Simulation summary

When BaCdS2 (barium cadmium sulfide) (Pnma) is calculated with HSE06, the calculated bandgap is 2.7 eV. We ran HSE06 on Zn2SnGeN4 (Pmn2_1) and found that its 300 K lattice thermal conductivity (LTC) along a from the Peierls–Boltzmann equation using HSE06 is 49.95 W/m·K, its BTE-calculated LTC along the b axis at 300 K using HSE06 is 42.26 W/m·K, its lattice thermal cond. κ_latt ∥ c (T = 300 K, HSE06, Boltzmann eq.) is 49.26 W/m·K, its mean free path above which phonons carry half of the heat at 300 K (Boltzmann transport, HSE06) is 403.7 nm, its directionally averaged lattice thermal conductivity κL of the isotopically pure crystal at 300 K from the HSE06 phonon BTE is 50.77 W/m·K and its proportion of heat-carrying phonon scattering due to 4-phonon interactions at 300 K (Peierls-Boltzmann equation, HSE06 hybrid functional) is 3.5 %. We ran HSE06 on Na5VO5 (sodium vanadium oxide) (Pbcm) and found that its calculated bandgap is 3.7 eV. We ran r²SCAN+rVV10 on the (110) surface of AgHgAsS3 (Cc) and found that its γ_surf is 0.4 J/m2. When the (10-11) surface of YAgS2 (yttrium silver sulfide) (R3m) is calculated with r²SCAN+rVV10, the γ_surf is 0.7 J/m2. When Hf3SiO8 (I-42m) is calculated with r²SCAN with the gap of HSE06, with independent particles, the k (film, λ = 193 nm) is 0.01 and the real part of the film's complex refractive index at 193 nm is 2.50. When ReAlGe (I4mm) is calculated with r2SCAN, the bulk modulus is 207 GPa. We ran r2SCAN on Co2FeAl (Fm-3m) and found that its shear modulus of elasticity is 120 GPa and its elastic modulus (E) is 302 GPa. When K2MnCr2S6 (potassium manganese chromium sulfide) (Cm) is calculated with HSE06, the calculated bandgap is 1.3 eV. When Mg2NbN3 (magnesium niobium nitride) (C2/c) is calculated with HSE06, the net magnetization is 0.0 μ_B/atom. We ran r2SCAN on NiTi4S8 (nickel titanium sulfide) (C2/m) and found that its average volume per atom is 18 Å^3/atom. In experiments on GdCrO3 (Pnma), the volume is 11.13 Å³/atom (diffraction). We ran r²SCAN+U on GdCrO3 (gadolinium chromium oxide) (Pnma) and found that its average volume per atom is 11 Å^3/atom. When MgZrO3 (R-3) (temperature: 300) is calculated with r2SCAN, the c-axis lattice thermal conductivity at 300 K from the Boltzmann transport equation with r2SCAN is 9.25 W/m·K. We ran r²SCAN with independent particles and HSE06's gap, where absorption reaches 1 per μm on monoclinic HfO2 (P21/c) (gap: HSE06, wavelength: 589, thickness: 500) (remark: by direct transitions alone, 0.09 eV above the indirect gap) and found that its optical absorption edge taken at α = 1 μm⁻¹ is 5.78 eV. When intermetallic Mn2Pd4AlSn (R-3m) (gap: HSE06) is calculated with Meep, on r²SCAN, the best focus (BF) difference between two pitches on the photomask is 6.9 nm and the dense L/S contrast of the mask is 96.1 %. When the intermetallic LaAg4Ga2(131) surface (Cmmm) is calculated with PBEsol, the γ_surf is 1.1 J/m2.